* CoOs3Si6 in P-4c2: r²SCAN cell volume per atom 13.5 Å³/atom
* C2Hf8N8Sr in P2/c: r²SCAN density ρ 10.73 g/cm3, decomposition energy ΔE_d (compound minus competing phases) 1 meV/atom, cohesive energy of the solid 7.35 eV atom⁻¹, DOS at E_F 0.09 per eV per atom
* Mo3B2 in P4/mbm: RPBE (remark: −1.51 eV on another face) RPBE adsorption energy of O -1.28 eV
* Cu(NO3)2 in Pmn21: r2SCAN+U cell volume per atom 13.1 Å³/atom [experiment: volume 12.92 Å³/atom (diffraction)]
* C6F6HfNaSc6Ta2 in C2/m: r²SCAN density ρ 5.81 g/cm3, decomposition energy ΔE_d (compound minus competing phases) -38 meV/atom, cohesive energy of the solid 6.62 eV atom⁻¹, DOS at E_F 0.13 per eV per atom
* WZ aluminium arsenide (10-10) surface: r²SCAN surface energy 0.76 J/m²
* Al6Be8Mg3N16Si2 in P-3m1: r²SCAN K_0 192 GPa
* BNi3Pt7 in Cmcm: r²SCAN E_form -0.11 eV atom⁻¹
* As7Cs7S15Si in P1: r2SCAN+rVV10 density ρ 3.45 g/cm3, decomposition energy ΔE_d (compound minus competing phases) 50 meV/atom, cohesive energy of the solid 3.39 eV atom⁻¹
* Ba4Li2O12Si4Te (110) surface in I-42m: r²SCAN surface energy 0.76 J/m²
* GaHfPt in F-43m: r²SCAN cell volume per atom 19.6 Å³/atom
* LuAg3Sb2S6 in R3, (10-14) surface: r2SCAN+rVV10 surface energy 0.49 J/m²
* Mg12Zn3MoTe16 in I-42m: r2SCAN+rVV10 K_0 40 GPa
* Cu2O2Sr in I41/amd: B3LYP cell volume per atom 15.5 Å³/atom
* O6WZn3 in I-42m: HSE calculated direct band gap 3.57 eV, calculated E_g (with SOC) 3.56 eV
* AcNaTe2 in R-3m: HSE calculated band gap 2.24 eV
* Rh2ScZr2 in I4/mmm: r²SCAN ⟨γ⟩_Wulff 1.73 J/m², largest {hkl} Wulff area fraction 39 %, degree of flatness of the equilibrium particle shape 1, elongation of the Wulff shape 1, sphericity Ψ of the equilibrium particle shape 0.95, E_form (5 nm NP) -0.535 eV atom⁻¹
* H2N3OReW in Pm: the RPA on parting layers (on PBEsol's orbitals, with r2SCAN+rVV10's spacing and relaxation) exfoliation energy in the random phase approximation 93.3 meV/Å^2
* LuO4Pa in I41/amd: HSE cell volume per atom 12.5 Å³/atom
* Hf9Os8Pd8Ti3 in C2/m: r²SCAN density ρ 14.89 g/cm3, cohesive energy of the solid 6.79 eV atom⁻¹, DOS at E_F 0.309 per eV per atom
* Ge2N2Nb3 in P-6m2: r²SCAN density ρ 7.92 g/cm3, decomposition energy ΔE_d (compound minus competing phases) 225 meV/atom, cohesive energy of the solid 5.91 eV atom⁻¹, DOS at E_F 0.42 per eV per atom
* Al2BeCa2Si3 in P3m1: r²SCAN density ρ 2.32 g/cm3, decomposition energy ΔE_d (compound minus competing phases) 39 meV/atom, cohesive energy of the solid 3.99 eV atom⁻¹, DOS at E_F 0.12 per eV per atom
* Al2Hf in Cmmm: r²SCAN net magnetization 0.00 μB/atom
* Ir2SnTeZr2 in P-4m2: r²SCAN cell volume per atom 21.2 Å³/atom
* Bi3GaO6 (130) surface in Cmc21: r²SCAN surface energy 0.43 J/m²
* Ca4O6Sr (112) surface in I4/mmm: r²SCAN surface energy 0.76 J/m²
* GeO4Ti in Cmcm: HSE calculated band gap 3.11 eV
* Bi4CuDy2Mg2Ni in Pmm2: HSE06+D3 (remark: 4f moments left out) net magnetization 0.00 μB/atom
* Au2C3Zr4 in P-3m1: r²SCAN shear modulus 93 GPa, Young's modulus 236 GPa
* CsLuScTe2Th in P4mm: r²SCAN net magnetization 0.00 μB/atom
* CsGdNi4Si4 in P4/mmm: r²SCAN (remark: the magnetic order is undecided) net magnetization 0.00 μB/atom
* CuKSe in P63/mmc: r²SCAN K_0 40 GPa